First-principles data

USi3 (Pm-3m) by rVV10 → average volume per atom 17 Å³/atom; vs measured: volume 16.36 Å³/atom (diffraction)